Computed values

* lithium indium disulfide (No. 156): DFT-PBE (remark: without LO-TO splitting) maximum zone-center phonon frequency (no LO-TO splitting) 399 cm-1; vs lab value: LiInS2 (Pna21): highest zone-centre phonon 400.4 cm⁻¹ (single crystal, polarized infrared reflectivity fit)
* MoW2Se6, sheet: Stillinger-Weber (force field) (remark: without LO-TO splitting) maximum zone-center phonon frequency (no LO-TO splitting) 385 cm-1
* NaScTe₂ (No. 140): DFT-PBEsol (remark: without LO-TO splitting) maximum zone-center phonon frequency (no LO-TO splitting) 259 cm-1
* BaBrI₂K (No. 123): AM05 (remark: without LO-TO splitting) maximum zone-center phonon frequency (no LO-TO splitting) 154 cm-1
* trigonal tellurium (No. 152), under uniaxial strain of +2.4% in the [1-100] direction: DFT-PBEsol (remark: without LO-TO splitting) maximum zone-center phonon frequency (no LO-TO splitting) 127 cm-1; vs lab value: unstrained Te (P3221): highest zone-centre phonon 142 cm⁻¹ (Raman)
* CdSiN2 (R3m), at 4 GPa: MACE-MPA-0 (machine-learned potential) (remark: without LO-TO splitting) maximum zone-center phonon frequency (no LO-TO splitting) 1004 cm-1
* Ti₂W₅ (No. 69): EAM (force field) (remark: without LO-TO splitting) maximum zone-center phonon frequency (no LO-TO splitting) 274 cm-1
* Pt4SiHf3 (Pm): PET-MAD-S 1.6 (machine-learned potential) (remark: without LO-TO splitting) maximum zone-center phonon frequency (no LO-TO splitting) 355 cm-1
* rutile germanium(IV) oxide, +2.25% biaxial strain parallel to (001), zero out-of-plane strain: DFT-PBE (remark: without LO-TO splitting) maximum zone-center phonon frequency (no LO-TO splitting) 738 cm-1; vs lab value: unstrained GeO2 (rutile, P42/mnm): highest zone-centre phonon 870 cm⁻¹ (single crystal, B2g, Raman)
* Al2TeSe (R3m): vdW-DF-C09 (remark: without LO-TO splitting) maximum zone-center phonon frequency (no LO-TO splitting) 444 cm-1
* lutetium orthoniobate (No. 115): DFT-PBEsol (remark: without LO-TO splitting) maximum zone-center phonon frequency (no LO-TO splitting) 643 cm-1
* zirconium orthogermanate (No. 14): DFT-PBE (remark: without LO-TO splitting) maximum zone-center phonon frequency (no LO-TO splitting) 751 cm-1; vs lab value: ZrGeO4 (I41/a): highest zone-centre phonon 802 cm⁻¹ (powder, Raman spectroscopy)
* hafnium(IV) oxide (No. 137), sheared by +3% between the [001] and [100] axes: DFT-PBEsol (remark: without LO-TO splitting) maximum zone-center phonon frequency (no LO-TO splitting) 676 cm-1; vs lab value: unstrained HfO2 (P21/c): highest zone-centre phonon 773 cm⁻¹ (Raman scattering)
* sodium wolframate (No. 63): DFT (r2SCAN) (remark: without LO-TO splitting) maximum zone-center phonon frequency (no LO-TO splitting) 955 cm-1; vs lab value: Na2WO4 (cubic spinel, Fd-3m): highest zone-centre phonon 925 cm⁻¹ (powder, 300 K, Raman spectroscopy)
* L12 HfRh₃, under biaxial strain of -3.6% in the (001) plane: SevenNet-l3i5 (machine-learned potential) (remark: without LO-TO splitting) maximum zone-center phonon frequency (no LO-TO splitting) 199 cm-1
* EuGe2-type calcium disilicide: DFT-PBE (remark: without LO-TO splitting) maximum zone-center phonon frequency (no LO-TO splitting) 422 cm-1; vs lab value: CaSi2 (layered Zintl phase, R-3m): highest zone-centre phonon 415 cm⁻¹ (powder, Raman spectroscopy)